Calculations on a freestanding sheet of PbCdTe2 in R3m (3 layers thick) with PBE+D3(BJ) (remark: doubtful) yield a VBM depth below vacuum of 4.83 eV.

Measurements on AgCl (Fm-3m) find a band gap of 3.0 eV. Calculations on rock-salt AgCl in Fm-3m with GGA-PBEsol yield a theoretical widest band gap in the vicinity of the Fermi level of 0.729 eV and a theoretical E_gap (HOMO-LUMO) of 0.729 eV.

With PET-OMat-S (machine-learned potential), we obtain for RuCo3Ni2 in P3m1 (remark: without LO-TO splitting) a highest optical phonon frequency at Γ of 284 cm-1.

Calculations on Hf2Ti3CN4 in R-3m with r²SCAN yield a cell length a of 3.111 Å and a cell parameter along the c axis of 37.69 Å.

With GGA-PBEsol, we obtain for a sheet of MoS2 an EA of 4.31 eV.

With PET-OMat-S (machine-learned potential), we obtain for LaScH4 in R-3m a lowest zone-center optical phonon frequency (negative if imaginary) of 117.7 cm-1.

With GGA-PBEsol, we obtain for the (10-10) facet of WN in P6_3mc (d_slab = 10.0 Å) a surface energy of 1.38 J m⁻².

Calculations on a freestanding sheet of FeCoP2S6 in C2 (2 layers thick) with LDA yield a maximum spin magnetic moment on a single atom of 3.105 μ_B.

With optB88-vdW, we obtain for a sheet of HfZrPtS6 an EA of 5.20 eV.

Calculations on Pt2Cu2TeS3 in I4/mmm with r²SCAN yield a theoretical density of 9.232 g/cm^3, a mean nearest-neighbor separation of 2.510 Å, a cell length a of 5.088 Å, a cell parameter along the c axis of 10.30 Å, a mean separation ⟨d⟩ between tellurium and its 6 closest neighbors of 2.595 Å and a mean separation ⟨d⟩ between sulfur and its 6 closest neighbors of 2.542 Å.

Calculations on neutral S on the Se site (S_Se) (next to 2 Ge and 1 Sn) in SnGeSSe in Pm (32 atoms per supercell) with r²SCAN+rVV10 yield a mean outward displacement of first-shell atoms from the defect site of -0.080 Å and a maximum host-atom displacement of 0.090 Å.

With PET-MAD-S 1.6 (machine-learned potential), we obtain for the (100) facet of In3AsSb2 in I-4m2 (d_slab = 9.1 Å) a surface energy of 0.47 J m⁻².